InAlO3 in R32, N substituting for O (next to 2 Al and 2 In), 1 in 24 by PBEsol (remark: doubtful) → calculated widest gap near the Fermi level 1.456 eV
Sr4Se3S in Pm-3m, #221, neutral sulfur self-interstitial, periodic cell with 32 atoms by r2SCAN+rVV10 → calculated widest gap near the Fermi level 2.557 eV, calculated gap between filled and empty levels 2.557 eV
Mg3Zn5O8 in Pm, Ga substituting for Zn (site 5 of 5), 10% Ga by LDA → calculated widest gap near the Fermi level 1.260 eV, calculated gap between filled and empty levels 0.000 eV
Sb4Se3Te3, Bi substituting for Te (site 2 of 3) in a sheet, 16.7% Bi by HSE06 → calculated widest gap near the Fermi level 0.679 eV, calculated gap between filled and empty levels 0.000 eV
VS2O8 in R3, #146 by HSE06 (remark: doubtful) → calculated widest gap near the Fermi level 1.159 eV
Sn3Ge2SiN8 in C2/m, #12 by HSE03 → calculated widest gap near the Fermi level 2.087 eV, calculated gap between filled and empty levels 2.087 eV
alpha-cristobalite SiO2 in P41212, Ga substituting for Si, 1 in 8 by WC → calculated widest gap near the Fermi level 5.167 eV, calculated gap between filled and empty levels 0.000 eV [lab value: undoped SiO2 (hexagonal, P3121): band gap = 8.9 eV (direct)]
hafnium tetrachloride in P-1, #2, neutral chlorine-site vacancy (2-fold site), periodic cell with 30 atoms by HSE06@PBE → calculated widest gap near the Fermi level 3.122 eV, calculated gap between filled and empty levels 1.878 eV, net spin moment of the cell 1 μB, largest spin moment on one atom 0.252 μB
InGaSe2, silicon at the gallium position in a sheet, substituted fraction x = 1/9 by PBE → calculated widest gap near the Fermi level 1.514 eV, calculated gap between filled and empty levels 0.000 eV
TiSiC2 in P3m1, N substituting for C (next to 1 Si and 3 Ti), under -1.5% of biaxial strain in the (0001) plane (on the ordered crystal's own axes), 1 in 16 by PBEsol → calculated widest gap near the Fermi level 0.939 eV, calculated gap between filled and empty levels 0.000 eV
K2Hg3Ge2S8 in C2, Cl substituting for S (site 4 of 4), 12.5% Cl by PBEsol+D3(BJ) → calculated widest gap near the Fermi level 0.869 eV, calculated gap between filled and empty levels 0.000 eV [lab value: undoped K2Hg3Ge2S8 (C2): band gap = 2.7 eV]
CoBi2SnO6 in R3, #146 by PBEsol → calculated widest gap near the Fermi level 0.500 eV, calculated gap between filled and empty levels 0.000 eV
Mg2CdZnO4 in P4mm, #99 by SCAN → calculated widest gap near the Fermi level 1.145 eV, calculated gap between filled and empty levels 1.145 eV
GaAlAs2 in Cm, #8, neutral antisite aluminum on the gallium sublattice (site 2 of 4), periodic cell with 32 atoms by PBEsol → calculated widest gap near the Fermi level 1.120 eV, calculated gap between filled and empty levels 1.120 eV
Na3In2CoO6 in C2/m, N substituting for O (6-fold site), 16.7% N by PBEsol+U (remark: doubtful) → calculated widest gap near the Fermi level 0.452 eV
WO2 in P63/mmc, neutral Cu interstitial, 24-atom cell by LDA → calculated widest gap near the Fermi level 1.002 eV, calculated gap between filled and empty levels 0.000 eV